DFT results

Task: estimate the optB88-vdW result for rhombohedral ordered Na<sub>0.5</sub>Li<sub>0.5</sub>NbO<sub>3</sub> in R3, rhombohedral (remark: doubtful: it includes the strain energy of another functional's geometry).
Answer: formation energy -2.86 eV per atom

Task: estimate the HSE03 result for a cubic ReSTe(001) slab in F-43m, cubic (5.1 Å film).
Answer: theoretical band gap 0.00 eV

Task: estimate the r²SCAN result for the (010) surface of HfMoO5 in Cm (9.6 Å film).
Answer: mean distance to the nearest neighbour 1.855 Å, distance between the film's outermost nuclei 9.684 Å and shortest distance between two atoms 1.682 Å

Q: What does GGA-PBE give for a (10-10)-oriented film of ZnTe (about 7 Å thick, with Se for the outermost Te)?
A: The electron affinity is 3.76 eV.

Task: estimate the GGA-PBEsol result for a two-dimensional (2D) nanosheet of SnPtTeSSe<sub>2</sub>.
Answer: lattice constant a 3.785 Å, lattice constant b 6.544 Å and height between the outermost atoms 3.021 Å

Task: estimate the GGA-PBEsol result for an orthorhombic LiBiSeTe(100) slab in Pmn2<sub>1</sub>, orthorhombic (4.4 Å film).
Answer: mean distance to the nearest neighbour 2.751 Å, distance between the film's outermost nuclei 3.788 Å and shortest distance between two atoms 2.541 Å

Task: estimate the GGA-PBE result for a monoclinic PtNi<sub>3</sub>(001) slab in C2/m, monoclinic (8.5 Å film).
Answer: magnetic moment 0.63 μB per atom

Task: estimate the r²SCAN result for a rhombohedral ordered CdS<sub>0.5</sub>Se<sub>0.5</sub>(11-20) slab in R-3m, rhombohedral (5.9 Å film).
Answer: density of states within about 0.2 eV of the Fermi level 0.268 states/eV per atom

When GeSe (orthorhombic (GeS-type, Pnma)) is measured, the ionisation energy is 5.47 eV (photoemission).
Task: estimate the rev-vdW-DF2 result for a two-dimensional (2D) nanosheet of α-GeSe in Pnma, orthorhombic (4 layers).
Answer: ionization energy 4.79 eV

Task: estimate the GGA-PBEsol result for the (11-20) surface of Ge3SSeTe in P3m1 (4.0 Å film).
Answer: mean distance to the nearest neighbour 2.526 Å, distance between the film's outermost nuclei 2.373 Å and shortest distance between two atoms 2.414 Å

Task: estimate the r²SCAN result for a neutral Y-on-Pd antisite (site 2 of 3) in Y3Pd4 in R-3 (28-atom cell).
Answer: density of states within about 0.4 eV of the Fermi level 0.551 states/eV per atom

Q: What does DFT-LDA give for monoclinic ordered In<sub>0.8</sub>Al<sub>0.2</sub>P<sub>0.6</sub>As<sub>0.4</sub> in Cm, monoclinic?
A: The volume is 24.8 Å³ per atom.

Task: estimate the r²SCAN result for a two-dimensional (2D) nanosheet of ZrSn<sub>2</sub>Se<sub>3</sub>S<sub>3</sub>.
Answer: theoretical band gap 0.86 eV

Task: estimate the GGA-PBE result for a fcc Cu(110) slab (6.3 Å film) (remark: doubtful).
Answer: density of states within about 0.2 eV of the Fermi level 0.350 states/eV per atom

Task: estimate the GGA-PBEsol result for a cubic Co<sub>3</sub>Fe(111) slab in Pm-3m, cubic (6.0 Å film).
Answer: mean distance to the nearest neighbour 2.436 Å, distance between the film's outermost nuclei 3.964 Å and shortest distance between two atoms 2.434 Å

Q: What does SevenNet-0 (machine-learned potential) give for a neutral missing N atom (VN) (next to 2 In and 4 Sc) in tetragonal BiSc<sub>2</sub>InN<sub>4</sub> in P4/mmm, tetragonal (32-atom cell, from the pure elements)?
A: The formation energy is 2.00 eV.

Q: What does PBE0 give for a neutral Ga vacancy (site 2 of 2) in InGaAl2N4 in Cm (32-atom cell)?
A: The theoretical gap between filled and empty levels is 1.057 eV, the net spin moment of the cell is 3 μB and the largest spin moment on one atom is 0.567 μB.

Q: What does revPBE give for the (010) surface of Sb4Se3Te3 in C2/m (8.3 Å film)?
A: The theoretical smallest direct gap is 1.196 eV.

Q: What does PET-OMat-S (machine-learned potential) give for the (10-10) surface of ZrSiC2 in P63mc (11.4 Å film)?
A: The surface energy is 0.74 J/m².

Q: What does PET-MAD-S 1.6 (machine-learned potential) give for CaMg3F8 in Pm-3m?
A: The volume is 10.8 Å³ per atom.

Q: What does SevenNet-0 (machine-learned potential) give for a neutral Pt-on-Se antisite (PtSe) (next to 2 Pt and 1 Sn) in monoclinic SnPtS<sub>2</sub>Se<sub>2</sub> in Pm, monoclinic (24-atom cell, from the pure elements) (remark: doubtful: it includes the strain energy of another functional's geometry)?
A: The formation energy is 1.70 eV.

Experimentally, the (0001) surface of Zn (P63/mmc) has a surface energy of 0.4 J/m² (single crystal, (0001) face, 298 K, approximate value, cleavage).
Q: What does GGA-PBEsol give for the (0001) surface of hcp Zn in P63/mmc (4.9 Å film) (remark: doubtful: it includes the strain energy of another functional's geometry)?
A: The surface energy is 0.75 J/m².

Task: estimate the revPBE+D3(BJ) result for orthorhombic Al<sub>3</sub>P<sub>2</sub>As in Imm2, orthorhombic (remark: doubtful: it includes the strain energy of another functional's geometry).
Answer: formation energy -0.47 eV per atom

Q: What does GGA-PBEsol give for an orthorhombic FeGeSi(010) slab in Ima2, orthorhombic (5.7 Å film)?
A: The mean distance to the nearest neighbour is 2.292 Å, the distance between the film's outermost nuclei is 4.650 Å and the shortest distance between two atoms is 2.244 Å.